Q: What does r2SCAN give for a substitutional Ga impurity at the In site (GaIn) (site 1 of 2) in HgIn<sub>2</sub>Se<sub>2</sub>Te<sub>2</sub> in C2 (1 in 10)?
A: The unit-cell parameter a is 8.593 angstrom, the unit cell dimension b is 11.96 angstrom, the c-axis length is 6.153 angstrom, the average distance from the dopant site to its 4 nearest neighbors is 2.543 angstrom and the lattice volume change on a per-atom basis is -1.219 %.

Q: What does HISS give for ZnPbSe<sub>2</sub> in P4/mmm?
A: The calculated electronic band gap is 0.00 eV.

Q: What does PBEsol give for the (100) surface of RbCl2 in I4/mmm (11.2 Å film)?
A: The VBM depth below vacuum is 5.34 eV.

Q: What does HISS+SOC give for a two-dimensional (2D) nanosheet of Sb<sub>2</sub>SeTe<sub>2</sub> in P-1 (2 layers)?
A: The calculated electronic band gap is 0.54 eV.
In the lab, bulk Sb2SeTe2 (alloy, R-3m) shows a band gap of 0.42 eV (98 K, FTIR).

Task: estimate the r2SCAN+rVV10 result for Au substituting for Ni in L12 Ni3Fe in Pm-3m (1 in 24).
Answer: average DOS within approximately ±0.4 eV of the Fermi level 0.629 states/eV per atom, degree of spin polarisation around E<sub>F</sub> -57.93 %, total spin magnetic moment of the cell 41.56 μ_B and largest atomic spin magnetic moment 3.222 μ_B

Q: What does PET-OMat-S (machine-learned potential) give for Ta5Nb3N6 in C2/m?
A: The Hill shear modulus is 143.8 GPa, the modulus of elasticity (Hill average) is 369.4 GPa, the maximum phonon frequency at Γ (simulation cell) is 611.0 cm⁻¹, the alloy formation enthalpy from the I4/mmm parent compounds Nb<sub>4</sub>N<sub>3</sub> and Ta<sub>4</sub>N<sub>3</sub> is -11.93 meV per atom, the ν<sub>VRH</sub> is 0.284 and the longitudinal wave velocity of the polycrystalline aggregate is 6.189 km/s.

Task: estimate the PBEsol result for the (0001) surface of Fe7Co2 in P-3m1 (14.6 Å film).
Answer: total magnetic moment per atom 2.36 μB per atom

Task: estimate the vdW-DF3-opt2 result for a substitutional O impurity at the N site (ON) in inverse perovskite Sc<sub>3</sub>InN (1 in 8).
Answer: average DOS within approximately ±0.4 eV of the Fermi level 0.505 states/eV per atom

Task: estimate the HSE06 result for ordered Cd<sub>0.25</sub>Zn<sub>0.75</sub>Se<sub>0.5</sub>Te<sub>0.5</sub> in Cm.
Answer: calculated E<sub>g</sub>^dir 1.500 eV

Task: estimate the PBEsol+D3 result for RbSnCl<sub>3</sub>(100) in P2<sub>1</sub>/m (22.0 Å film) (remark: doubtful: it includes the strain energy of another functional's geometry).
Answer: specific surface energy 0.28 J/m2

Q: What does r2SCAN give for CrP<sub>2</sub>(100) in C2/m (10.6 Å film)?
A: The specific surface energy is 1.51 J/m2.

Q: What does PBEsol give for CoNi<sub>3</sub>(110) in P4/mmm (5.2 Å film)?
A: The work function φ is 4.99 eV.

Task: estimate the LDA result for Cs2TlMnCl6 in Fm-3m (remark: doubtful: it includes the strain energy of another functional's geometry).
Answer: E<sub>f</sub> -1.67 eV atom⁻¹

Q: What does r2SCAN give for Cr substituting for V (site 2 of 4) in CaV4O10 in Pm (1 in 8)?
A: The average DOS within approximately ±0.4 eV of the Fermi level is 0.173 states/eV per atom, the degree of spin polarisation around E<sub>F</sub> is 35.06 %, the total spin magnetic moment of the cell is 1.54 μ_B and the largest atomic spin magnetic moment is 0.884 μ_B.

Task: estimate the HSE06 result for RhPt<sub>3</sub>Pd<sub>3</sub> in R-3.
Answer: average DOS within approximately ±0.4 eV of the Fermi level 1.184 states/eV per atom

Q: What does r2SCAN give for ZrCoSi in P2<sub>1</sub>/m (remark: doubtful: the average over energy may be far from the value at the Fermi level itself, and can even change the other way)?
A: The average DOS within approximately ±0.4 eV of the Fermi level is 0.645 states/eV per atom.